Computed values

thortveitite-type Y2Si2O7 by MACE-MPA-0 (machine-learned potential) → average volume per atom 13 Å³/atom [measured: volume = 12.92 Å³/atom (280 K, diffraction)]
Ir12CoNi2 (I4/m, no. 87) by PET-OMat-S (machine-learned potential) → average volume per atom 14 Å³/atom